DFT results

## NiAuZn intermetallic in Cm
DFT (r2SCAN) results
volume: 14 Å³/atom

## tantalum vanadium telluride Ta₂VTe₄ in C2/m
DFT (r2SCAN) results
volume: 24 Å³/atom

## Ba₂PdAg₃Bi₄ intermetallic in P4̄m2
r2SCAN+rVV10 results
volume: 28 Å³/atom

## lanthanum palladium antimonide La₃Pd₂Sb₄ in C2/m
r2SCAN+rVV10 results
volume: 27 Å³/atom

## K₂CaCdBi₂ intermetallic in Ibam
r2SCAN+rVV10 results
volume: 36 Å³/atom

## ZrNi intermetallic in Pmma
DFT (r2SCAN) results
volume: 16 Å³/atom
expt.: ZrNi (Cmcm): volume = 16.65 Å³/atom (diffraction)

## NaAgHg2Cl6 in C2/c
r2SCAN+rVV10 results
volume: 26 Å³/atom

## francium copper neptunium selenide FrCuNpSe₃ in Cmcm
r2SCAN+rVV10 results
volume: 30 Å³/atom

## magnesium phosphide MgP₂ in P2₁/c
DFT (r2SCAN) results
volume: 23 Å³/atom

## europium iridium boride EuIr₄B₄ in P4₂/n
DFT (r2SCAN) results
volume: 13 Å³/atom
expt.: volume = 12.84 Å³/atom (diffraction)

## Ta₂Se₃S₆ in P1̄
r2SCAN+rVV10 results
volume: 25 Å³/atom

## Hf4MnGa3 in Pmm2
DFT (r2SCAN) results
volume: 18 Å³/atom

## Ba₂Ag₂SbP in P6̄m2
r2SCAN+rVV10 results
volume: 29 Å³/atom

## cobalt vanadium oxide Co₂V₂O₇ in C2/m
r2SCAN+U results
volume: 12 Å³/atom
expt.: Co2V2O7 (P21/c): volume = 11.71 Å³/atom (diffraction)

## nickel palladium arsenide NiPd₃As₈ in R3̄
DFT (r2SCAN) results
volume: 18 Å³/atom

## Ca₂Mg₂Cu intermetallic in Ibam
DFT (r2SCAN) results
volume: 27 Å³/atom

## BaRhOF₄ in Pbcm
DFT (r2SCAN) results
volume: 14 Å³/atom

## ytterbium tungsten fluoride YbWF₆ in P1̄
r2SCAN+U results
volume: 17 Å³/atom

## potassium calcium plutonium oxide KCa₂PuO₆ in R3
DFT (r2SCAN) results
volume: 16 Å³/atom

## SrZn6Si2 in P4/mmm
DFT (r2SCAN) results
volume: 17 Å³/atom

## ScTi2SnC in P4/mmm
DFT (r2SCAN) results
volume: 16 Å³/atom

## Heusler TmAg₂In
DFT (r2SCAN) results
volume: 20 Å³/atom
expt.: volume = 20.24 Å³/atom (diffraction)

## nickel rhodium selenide NiRhSe₄ in P2/m
r2SCAN+rVV10 results
volume: 19 Å³/atom

## sodium cerium titanium oxide NaCeTiO₄ in P4/nmm
r2SCAN+U results
volume: 13 Å³/atom

## Au₂Ga₂SeS₃ in C2
DFT (r2SCAN) results
volume: 22 Å³/atom

## ordered PdTe₀.₅Se₁.₅ in C2/m
r2SCAN+rVV10 results
volume: 21 Å³/atom

## cadmium rhodium oxide Cd₆RhO₈ in Fm3̄m
DFT (r2SCAN) results
volume: 13 Å³/atom

## lithium thallium neptunium bromide LiTlNpBr₅ in C2/c
r2SCAN+U results
volume: 36 Å³/atom

## thallium copper mercury chloride Tl₂CuHgCl₆ in C2/m
r2SCAN+rVV10 results
volume: 26 Å³/atom

## bismuth ruthenium telluride BiRuTe in P2₁/c
DFT (r2SCAN) results
volume: 24 Å³/atom

## NH₄Sn(SO₄)F in P2₁/c
r2SCAN+rVV10 results
volume: 11 Å³/atom

## potassium sodium protactinium fluoride KNaPaF₆ in P3̄
DFT (r2SCAN) results
volume: 15 Å³/atom